Compound & Space group & Method & Volume per atom [A^3/atom] & lab value \\
\hline
cubic double perovskite Ba2DyMoO6 & - & r²SCAN & 14.8 & - \\
Li3Tl & Fm-3m, No. 225 & r²SCAN & 18.3 & volume 18.55 Å³/atom (diffraction) \\
Nb2Sb3S4F & P-6m2, No. 187 & vdW-DF-cx & 20.5 & - \\
YScIn2Sn4 & I4/mmm & r2SCAN+rVV10 & 24.3 & - \\
Sr2Re3O12Cl & P-1, No. 2 & r²SCAN & 19.4 & - \\
RbCaLu(CN2)F4 & Pnma & r²SCAN & 17.3 & - \\
ScAlCO & R-3m, No. 166 & HSE06 & 11.6 & volume 11.55 Å³/atom (293 K, diffraction) \\
CaAgBi & Pnma, No. 62 & r²SCAN & 26.6 & - \\
Rb2TeI2Cl4 & I4/m, No. 87 & r2SCAN+rVV10 & 34.4 & - \\
ZrOSCl6 & P-1, No. 2 & r2SCAN+rVV10 & 25.4 & - \\
Ac3AlO6 & Cmc21 & r²SCAN & 17.1 & - \\
RbHg2AsBr2 & Amm2, No. 38 & r2SCAN+rVV10 & 33.8 & - \\
AcTe3S & P21/m, No. 11 & r2SCAN+rVV10 & 31.4 & - \\
SrCrMoS4 & Pm & r2SCAN+rVV10 & 21.4 & - \\
thorium trichloride & P63/m, No. 176 & r2SCAN+rVV10 & 26.1 & - \\
tungstenite (tungsten disulfide) & P63/mmc, No. 194 & rev-vdW-DF2 & 18.0 & volume 17.68 Å³/atom (diffraction) \\
AgSH & R3m & r2SCAN+rVV10 & 16.4 & - \\
LiAgI2 & P4/mmm, No. 123 & r²SCAN & 28.4 & - \\
molybdenum disulphide & C2/m, No. 12 & r2SCAN+rVV10 & 18.1 & MoS2 (R3m): volume 17.61 Å³/atom (diffraction) \\
ThSnH & Cmcm, No. 63 & r²SCAN & 20.0 & - \\
BaHgGeSe4 & Ama2, No. 40 & r2SCAN+rVV10 & 29.9 & volume 29.65 Å³/atom (153 K, diffraction) \\
CsCl-type AgBr & Pm-3m & r²SCAN & 22.7 & AgBr (Fm-3m): volume 24.07 Å³/atom (diffraction) \\
germanium dibromide & P-3m1, No. 164 & r²SCAN & 30.8 & GeBr2 (P21/c): volume 30.49 Å³/atom (diffraction) \\
ReOsB4 & Pmma, No. 51 & r²SCAN & 9.0 & - \\
TlNbS2 & P-6m2, No. 187 & r2SCAN+rVV10 & 20.3 & - \\
Al2SbAs & R3m, No. 160 & optB86b-vdW & 26.3 & - \\
Cu2BeZn & P4/mmm & PBE & 11.4 & - \\
WAl2 & I4/mmm, No. 139 & r²SCAN & 15.2 & - \\
KPb3SbTe5 & C2/m, No. 12 & r2SCAN+rVV10 & 34.6 & - \\
Li4PdH4 & P4/nmm, No. 129 & r²SCAN & 9.1 & - \\
TlScSe2 & P-3m1, No. 164 & r2SCAN+rVV10 & 26.0 & - \\
RhPdSi & P-62m, No. 189 & PBEsol & 13.6 & - \\